Au2HgSiS3Te (Cm) by mBEEF -> cell volume per atom 26.7 Å3/atom
NbFe4 (I4/mmm) by PET-OMat-S (machine-learned potential) -> cell volume per atom 12.8 Å3/atom
orthorhombic lanthanum indium oxide, uniaxially strained by -2.25% along [100] by mBEEF -> cell volume per atom 14.0 Å3/atom [observed: unstrained LaInO3 (Pnma): volume 13.97 Å³/atom (295 K, diffraction)]
Hf2SnBi3 (P-4m2) by HSE03 -> cell volume per atom 25.7 Å3/atom